NaH2IO5 [P-1]; r2SCAN+rVV10; calculated band gap: 2.6 eV
hafnium antimonide (HfSb) [P213]; r2SCAN; calculated band gap: 0.0 eV
barium lutetium niobium oxide (Ba2LuNbO6) [Fm-3m]; GW (G0W0 from r2SCAN); calculated band gap: 4.9 eV
lithium thallium zinc telluride (LiTlZn2Te4) [I-42m]; r2SCAN+rVV10; calculated band gap: 1.0 eV
YRhB2O6 [R-3]; HSE06; calculated band gap: 3.9 eV
titanium indium nitride (Ti6In2N) [P-3m1]; r2SCAN; calculated band gap: 0.0 eV
ClO2F [Cm]; HSE06; calculated band gap: 4.5 eV
Ag2Sr2C12Se3 [P3]; r2SCAN+rVV10; calculated band gap: 0.0 eV
calcium lutetium copper selenide (CaLuCuSe3) [Cmcm]; HSE06; calculated band gap: 1.9 eV
ZrSnCl6 [R-3]; r2SCAN; calculated band gap: 2.5 eV
MgP2 [P21/c]; HSE06; calculated band gap: 1.6 eV
ordered CuGa0.5Al0.5S2 [I-4]; r2SCANh; calculated band gap: 2.5 eV
ordered W0.6Mo0.4F3 [R-3m]; r2SCAN+U; calculated band gap: 3.9 eV
CsCdSb [P63/mmc]; HSE06; calculated band gap: 0.8 eV
mercuric bromoiodide [Cmc21]; HSE06; calculated band gap: 3.2 eV; vs expt.: HgIBr (alloy, Cmc21): band gap 2.7 eV (approximate absorption edge from UV-vis diffuse reflectance)
PdPtI4 [R-3]; HSE06+D3; calculated band gap: 1.4 eV